Computed values

Calculations on GePdSm (space group Cmcm) (at the lattice parameters of SmAuGe) with PBEsol+DMFT yield a largest persistent d-electron local moment in the paramagnet of 0.025 Bohr magnetons, a largest equal-time local magnetic moment of any d shell of 0.767 Bohr magnetons and a mass enhancement factor of 1.011.
With HSE06+D3(BJ), we obtain for C14H12F12I2N2 (space group P-1) (P = 6 GPa) a mean atomic volume of 9.3 Å³/atom. As measured, C14H12F12I2N2 (P-1) at ambient pressure has a volume of 12.08 Å³/atom (90 K, diffraction).
With PBEsol+D3, we obtain for AgAuBa4O6 (space group Cmcm) (P = 20 GPa) a computed minimum direct band gap of 1.718 eV.
Calculations on GeMn2 (space group P6_3/mmc) (FM spin arrangement) with HSE12s yield a computed VBM–CBM gap of 0.00 eV.